DFT results

When the neutral oxygen vacancy (VO) in Ca2ZnIrO6 (space group P21/c) (O-rich growth conditions) is calculated with r²SCAN, the defect formation enthalpy ΔHf is 3.05 eV. When MoAl6 (space group Cmcm) is calculated with r²SCAN, the formation energy E_f of the most favorable swap defect between two different elements is 0.71 eV. When the (210) surface of Mo3Al2C (space group P4132) is calculated with DFT-LDA, the surface energy γ is 2.65 J/m2. When a beryllium interstitial defect (Be_i) in α-aluminum oxide (space group R-3c) is calculated with r²SCAN (remark: with the framework broken), the E_bind (single Be interstitial) is -7.49 eV. When lanthanum formate (La(HCO2)3) (space group R3m) is calculated with DD-r2SCANH with spin-orbit coupling, the theoretical band gap is 8.05 eV. We ran r²SCAN on LiTa6O15 (space group Pmc21) (remark: with most of the surface rearranged) and found that its elongation of the equilibrium morphology is 1.43, its flatness of the equilibrium crystal shape is 1.11, its Wulff area fraction of the main facet family is 47 %, its ⟨γ⟩_Wulff is 0.962 J/m2 and its formation energy of a 5 nm nanoparticle is -2.836 eV per atom. When TbMgSb (space group I4/mmm) is calculated with r2SCAN+rVV10 (remark: 4f moments left out), the magnetization M is 0.00 μB/atom. We ran r2SCAN+rVV10 on MgCdZn2S4 (space group I-4) and found that its E_form is -1.08 eV per atom. When PtC2O4N3H8Cl2 (space group P-1) is calculated with r2SCAN+rVV10, the volume is 11.1 Å3/atom. When it is measured, the volume is 10.68 Å³/atom (293 K, diffraction). When Mg2HfO4 (space group C2/m) is calculated with r²SCAN, the magnetization M is 0.00 μB/atom. When La4Ga2Sn5 (space group P2/m) is calculated with r²SCAN, the E_form is -0.81 eV per atom. We ran r2SCAN+rVV10 on CdC6H9N9·3H2O (space group Cc) and found that its volume is 8.8 Å3/atom. In experiments on it, the volume is 9.57 Å³/atom (296 K, diffraction).